Simulation summary

Q: What does DFT (PBEsol) give for GaIn3P4 grown cation-first on GaAs that is strained by −0.9%?
A: The size of the barrier's strain is 2.76 %.

Task: estimate the r2SCAN+rVV10 result for Cl1 O1 Sb1 (space group P4/nmm, No. 129).
Answer: volume 17.7 Å³/atom
As measured, Cl1 O1 Sb1 (P21/c) has a volume of 22.66 Å³/atom (diffraction).

Q: What does DFT (r2SCAN) give for Au1 Er1 In1 (space group P-62m, No. 189)?
A: The density is 11.96 g/cm³, the energy above competing phases is -58 meV/atom and the states at Fermi level is 0.27 per eV per atom.

Task: estimate the DFT (r2SCAN) result for Se4 Sn1 Sr3 (space group Pmm2, No. 25).
Answer: density 4.77 g/cm³, energy above competing phases 18 meV/atom and cohesive energy 4.22 eV/atom

Q: What does DFT (r2SCAN) give for Bi2Ge3O9 (space group P63/m)?
A: The formation energy is -1.65 eV/atom.

Q: What does DFT (PBE) give for As2 Ru2 Sr1 (space group I4/mmm, No. 139)?
A: The net magnetic moment is 0.00 μB/atom.

Task: estimate the DFT (r2SCAN) result for TiRh (space group P4/mmm).
Answer: volume 14.7 Å³/atom
Experimentally, TiRh (P4/mmm) has a volume of 14.95 Å³/atom (diffraction).

Task: estimate the DFT (r2SCAN) result for Cu3 Ni1 Zn1 (space group Cmmm, No. 65).
Answer: formation energy -0.08 eV/atom

Task: estimate the DFT (PBE) result for Cs1 Cu4 Se3(001) surface (space group P4/mmm, No. 123).
Answer: surface energy 0.20 J/m2

Task: estimate the DFT (r2SCAN) result for L12 HoAl3 (remark: 4f moments left out).
Answer: net magnetic moment 0.00 μB/atom

Task: estimate the HSE06, with the vacuum from r2SCAN+rVV10 result for the (11-20) surface of GaAlP2 (space group R3m).
Answer: ionisation energy by HSE06 5.97 eV and electron affinity by HSE06 at the most stable face 3.77 eV

Task: estimate the Quantum ESPRESSO (PBE, equivalent core) result for NC–Si–O–Si–OH dimers at +0.5% strain.
Answer: N 1s shift -1.29 eV, Si 2p shift of the left atom 1.63 eV and Si 2p shift of the right atom 1.64 eV